First-principles data

DFT-HSE06 gives sodium peroxide (Na2O2) in P-62m an atomic volume of 12.3 Å³/atom. As measured, it has a volume of 12.48 Å³/atom (diffraction).